Calculated properties

[PBEsol] anatase TiO2 supercell of 8 formula units with 1 Er substituting for Ti and 1 F for O, stress-free Cm phase, most stable arrangement tested, ideal anatase frame with a ≤ b (remark: not checked against measurements): lattice constant a = 3.776 Å, lattice constant b = 3.820 Å, lattice constant c = 9.970 Å, volume per formula unit = 35.95 Å³, largest deviation of a cell angle from 90° = 0.2 degrees
[LDA] B3-type AlN with cation-site occupancies of 12.5% Ca and 12.5% Si, cell and ions relaxed to zero stress, single Al36Ca6Si6N48 SQS cell (remark: not checked against measurements): lattice constant a = 4.413 Å
[r2SCAN] polar Pca2₁ phase of ZrO2 with 6.25 cat.% Y and compensating vacancies on 1.56% of O sites, cell and ions relaxed to zero stress, single Zr30Y2O63 SQS cell: lattice constant a = 5.296 Å, lattice constant b = 5.088 Å, lattice constant c = 5.125 Å
[r2SCAN+rVV10] (Al, Ta) co-doped rutile TiO2 with 1 Al and 1 Ta on Ti sites in 8 formula units, lowest-energy configuration found, (110) film epitaxially strained to RuO2, space group Cm, axes of the ideal rutile cell with a ≤ b (remark: not checked against measurements; for one orientation of the dopants): lattice constant a = 4.499 Å, lattice constant b = 4.499 Å, lattice constant c = 3.106 Å, volume per formula unit = 31.43 Å³, largest deviation of a cell angle from 90° = 0.5 degrees
[LDA] polar Pca2₁ phase of HfO2 with 9.38 cat.% Co and compensating vacancies on 4.69% of O sites, cell and ions relaxed to zero stress, single Hf29Co3O61 SQS cell (remark: not checked against measurements): lattice constant a = 5.141 Å, lattice constant b = 4.970 Å, lattice constant c = 4.994 Å
[r2SCAN] La-substituted wurtzite Al0.75Sc0.25N (16.7% cation-site substitution), (0001) film, +2% epitaxial strain, one Al28Sc12La8N48 SQS supercell (remark: not checked against measurements): lattice constant a = 3.437 Å, lattice constant c = 5.108 Å
[r2SCAN] zinc blende AlN with Sc on 58.3% of the cation sites, stress-free, one quasi-random Sc28Al20N48 cell: lattice constant a = 4.663 Å
[LDA] polar Pca2₁ phase of Hf0.5Zr0.5O2 with 18.8 cat.% Sb and compensating vacancies on 4.69% of O sites, cell and ions relaxed to zero stress, single Hf13Zr13Sb6O61 SQS cell (remark: not checked against measurements): lattice constant a = 5.264 Å, lattice constant b = 5.041 Å, lattice constant c = 5.072 Å
[r2SCAN] α-NaHg, with b the longest axis and c the shortest: lattice constant a = 7.177 Å, lattice constant b = 10.758 Å, lattice constant c = 5.203 Å [experimental value: a = 7.19, b = 10.79, c = 5.21 Å (diffraction, on the paper's own axes)]
[PBEsol] (Al, Ta) co-doped rutile TiO2 with 1 Al and 1 Ta on Ti sites in 16 formula units, lowest arrangement found, stress-free, space group Fmmm, the ideal rutile cell's axes a ≤ b (remark: not checked against measurements): lattice constant a = 4.591 Å, lattice constant b = 4.591 Å, lattice constant c = 2.941 Å, volume per formula unit = 31.00 Å³, largest deviation of a cell angle from 90° = 0.1 degrees
[LDA] Ga-substituted wurtzite Al0.75Sc0.25N (8.33% cation-site substitution), (0001) film, -3% epitaxial strain, one Al32Sc12Ga4N48 SQS supercell (remark: not checked against measurements): lattice constant a = 3.108 Å, lattice constant c = 5.126 Å
[r2SCAN+rVV10] wurtzite AlN with Ca on 8.33% of the cation sites and V on 4.17% of the cation sites, stress-free, one quasi-random Al42Ca4V2N48 cell (remark: not checked against measurements): lattice constant a = 3.165 Å, lattice constant c = 5.021 Å
[r2SCAN+rVV10] Pca2₁ HfO2, (001)-oriented film, -1% biaxial strain (remark: not checked against measurements): lattice constant a = 5.179 Å, lattice constant b = 4.968 Å, lattice constant c = 5.075 Å
[PBEsol] perovskite-phase GdAlO3, relaxed to zero stress, Pnma symmetry, referred to the pseudocubic cell with a ≤ b ≤ c: lattice constant a = 3.704 Å, lattice constant b = 3.719 Å, lattice constant c = 3.719 Å, volume per formula unit = 51.23 Å³
[RPBE] Rh2P (Fm-3m): lattice constant a = 5.5757 Å [experimental value: a = 5.51 Å (fluorite type)]
[PBEsol] h-BN-like Ga0.75Sc0.25N with 50% Al substitution on the cation sublattice, layers constrained to be planar, cell and ions relaxed to zero stress, single Al24Sc12Ga12N48 SQS cell: lattice constant a = 3.408 Å, lattice constant c = 4.340 Å